compound & space group & system & functional & remark & result & measured \\
\hline
RbHS(100) surface & Cmcm & 7.3 Å thick film & DFT-r2SCAN & - & electron affinity 0.97 eV & - \\
VAu₃(101) surface & P4/nmm & 9.1 Å thick film & DFT-r2SCAN & - & density of states within about 0.2 eV of the Fermi level 0.556 states/eV per atom & - \\
SrCoGe₂ & R3̄m & neutral Ge-site vacancy (VGe), 32-atom supercell, referenced to the pure elements & PET-OMat-S (machine-learned potential) & - & formation energy 1.50 eV & - \\
WC-type VC & - & - & DFT-PBEsol & - & volume 9.1 Å³ per atom & VC (Fm-3m): volume = 9.14 Å³/atom (diffraction) \\
Zr₆PdSe₂ & - & (101̄0)-cut slab, ~13 Å thick, indexed on the ordered crystal's axes & DFT (LDA) & - & density of states within about 0.2 eV of the Fermi level 0.989 states/eV per atom & - \\
KLaSiSe₄ & P2₁ & In atom occupying a Si lattice site (InSi), site fraction 1/4 & DFT-HSE06 & - & calculated widest gap near the Fermi level 2.424 eV; calculated gap between filled and empty levels 0.000 eV & - \\
K₂ThAu₂Te₄ & C2/m & - & DFT-HSE06 & - & calculated band gap 1.40 eV & - \\
Fr₂RbSb(0001) surface & P6₃/mmc & 18.0 Å thick film & HISS & doubtful: this k-mesh is coarse for a metal & ionization potential 2.04 eV & - \\
WSnS₄ & C2/m & 2D sheet, layer count 1 & r2SCAN+D3(BJ) & - & formation energy -0.34 eV per atom & - \\
CaMnIrGe2 & I-4m2 & - & PET-OMat-S (machine-learned potential) & - & bulk modulus 98 GPa & - \\
HfNi2Si2 & I4/mmm & - & SevenNet-l3i5 (machine-learned potential) & - & volume 13.7 Å³ per atom & - \\
RuPd3Si4 & Pm & - & optPBE-vdW & - & volume 14.8 Å³ per atom & - \\
Ti₅Si & R32 & - & rev-vdW-DF2 & - & density of states within about 0.4 eV of the Fermi level 1.023 states/eV per atom & - \\
Ga2SeS & R-3m & neutral Ga-on-S antisite, 32-atom cell & r2SCAN+D3(BJ) & doubtful: the moment doesn't fit the electron count, so bands are partly filled on this k-mesh & net spin moment of the cell 0.778 μB; largest spin moment on one atom 0.144 μB & - \\
scheelite-type CaWO₄ & - & Hf atom occupying a Ca lattice site (HfCa), 25% Hf doping & MS0 & doubtful: the moment doesn't fit the electron count, so bands are partly filled on this k-mesh & calculated widest gap near the Fermi level 3.144 eV; calculated gap between filled and empty levels 0.000 eV & - \\
K₂Pd₃Te₄(001) surface & Fmmm & 13.5 Å thick film & DFT-HSE06 & - & calculated band gap 1.08 eV & - \\
LaIr₂In₂ & I4/mmm & - & HSEsol+SOC & - & density of states within about 0.2 eV of the Fermi level 0.516 states/eV per atom & - \\
PdFeCl₄ & I4̄ & neutral Cl-site vacancy (VCl), 24-atom supercell, referenced to the pure elements & DFT-PBEsol & - & formation energy 2.15 eV & - \\
Pd₈Zn₂Sb(110) surface & C2/m & 3.9 Å thick film & DFT-HSE06 & doubtful & density of states within about 0.2 eV of the Fermi level 0.321 states/eV per atom & - \\
TiNb₂Ru₃(110) surface & P4/mmm & 8.6 Å thick film & DFT-HSE06 & - & calculated band gap 0.00 eV & - \\
ilmenite NiTiO₃ & - & Ga atom occupying a Ti lattice site (GaTi), site fraction 1/8 & r2SCAN+rVV10 & not the ground state & net spin moment of the cell 15 μB; largest spin moment on one atom 1.641 μB & - \\
TaNiGa & F4̄3m & neutral Ga-site vacancy (VGa), 24 atoms/cell & DFT-r2SCAN & - & mean outward shift of the defect site's first shell of neighbours 0.016 Å; largest shift of a host atom 0.018 Å & - \\
FeB & Pnma & (001) surface, 4.0 Å film & CHGNet 0.3.0 (machine-learned potential) & - & surface energy 1.87 J/m² & - \\
GaNbO₄ & I4̄ & Mo atom occupying a Nb lattice site (MoNb), site fraction 1/4 & DFT-r2SCAN & doubtful: two programs disagree under PBEsol & largest spin moment on one atom 0.723 μB & - \\
Ta₂Nb₂CN₃(112̄0) surface & P3̄m1 & 7.7 Å thick film & r2SCAN+SOC & doubtful: it includes the strain energy of another functional's geometry & surface energy 2.53 J/m² & - \\
Ir₂CoNiAl₄ & P4/mmm & neutral O at an interstitial site (Oᵢ), 32-atom supercell, referenced to the pure elements & DFT-PBEsol & - & formation energy -1.33 eV & - \\
B2 CoGa & Pm3̄m & - & DFT-PBEsol & - & lattice constant a 2.840 Å & a = 2.88 Å (CsCl type) \\
BeGeN₂(010) surface & Pna2₁ & 8.9 Å thick film & HISS+SOC & - & electron affinity 2.72 eV & - \\
GeSe₂ & I4̄2d & Bi atom occupying a Ge lattice site (BiGe), site fraction 1/16 & PBEsol+D3 & doubtful: it includes the strain energy of another functional's geometry & substitution energy 1.35 eV & - \\
La₃Ni₃Ge₂ & - & (001)-cut slab, thickness: approx. 8 Å, indexing: ordered cell, substitution: Y for outermost La & DFT-PBEsol & - & work function 4.16 eV & - \\
BaAuO2 & P63/mmc & N substituting for O, 1 in 16 & DFT (LDA) & doubtful: it includes the strain energy of another functional's geometry & substitution energy 3.84 eV & - \\
TlTaSe3 & Pnma & (001) surface, 7.4 Å film & DFT-r2SCAN & - & electron affinity 4.68 eV & - \\